Computed values

Al$_5$AsSb$_4$ (I$\bar{4}$, No. 82), at p = 1.5 GPa by DFT (r2SCAN) -> length of lattice vector a 9.534 Å, cell length c 6.032 Å, mass density 4.221 g/cc, ⟨d$_{NN}$⟩ 2.555 Å, d$_{min}$(Sb–first shell) 2.644 Å, maximum first-shell bond length around antimony 2.657 Å
In$_4$BAs$_2$PSb$_2$ (Cm, No. 8), -2.4% (001) biaxial strain by HSE12s+SOC -> atomic volume 25.8 Å³/atom
Sr$_2$ZrPdO$_6$ (Fm$\bar{3}$m, No. 225) by DFT-PBEsol -> incompressibility 173 GPa
SrPtGa (P-6m2) by PET-OMAD-S (machine-learned potential) -> formation energy -0.79 eV/atom
Sr2OPo (P4/nmm), +1.5% shear strain between [001] and [110] by DFT-PBEsol -> static dielectric constant ε$_0$ 14.3
hcp Ni by LDA (VWN) -> density of states N(E) averaged over approximately E$_F$ ± 0.2 eV 1.978 states/eV per atom, ⟨v$_F$⟩ 2.011 10⁵ m/s, spin polarization near the Fermi level -82.28 %, max. atomic spin moment m$_s$ 0.643 μ_B [experiment: Ni (Fm-3m): ordered moment = 0.6 μB (for Ni, reduced to saturation at 0 K)]
BaAlGaSiSe6 (P1) by DFT (LDA) -> atomic volume 24.9 Å³/atom
CsInS2 (R-3m) by DFT (r2SCAN) -> mass density 4.787 g/cc, ⟨d$_{NN}$⟩ 2.873 Å, length of lattice vector a 3.956 Å, cell length c 23.95 Å, mean In-site bond distance (CN = 6) 2.681 Å